Computed values

NbMnGa2 [P4/mmm]; r²SCAN; cell volume per atom: 15.4 A^3/atom
SrAgSbSe3 [P21/m]; r2SCAN+rVV10; cell volume per atom: 26.2 A^3/atom
Rb5Te2Cl2 [Cmce]; r2SCAN+rVV10; cell volume per atom: 39.2 A^3/atom
intermetallic Ca2Mg3Pd2 [C2/m]; r²SCAN; cell volume per atom: 22.8 A^3/atom
Cr3As [Pm-3n]; r²SCAN; cell volume per atom: 13.1 A^3/atom
intermetallic Cu6AgZn12 [R-3]; r²SCAN; cell volume per atom: 13.1 A^3/atom
SnH2I2 [C2/m]; r2SCAN+rVV10; cell volume per atom: 32.1 A^3/atom
Cs2CaV2O7 [P21/c]; r²SCAN; cell volume per atom: 18.4 A^3/atom
CaPdO3 [P21/m]; r²SCAN; cell volume per atom: 11.3 A^3/atom
intermetallic Sr2Ag2Al [C2/m]; r²SCAN; cell volume per atom: 28.0 A^3/atom
C12H8AgF6N6P [P-1]; r2SCAN+rVV10; cell volume per atom: 10.7 A^3/atom; vs experiment: volume = 11.26 Å³/atom (110 K, diffraction)
rubidium iridium fluoride (Rb3IrF8) [P63mc]; r²SCAN; cell volume per atom: 17.2 A^3/atom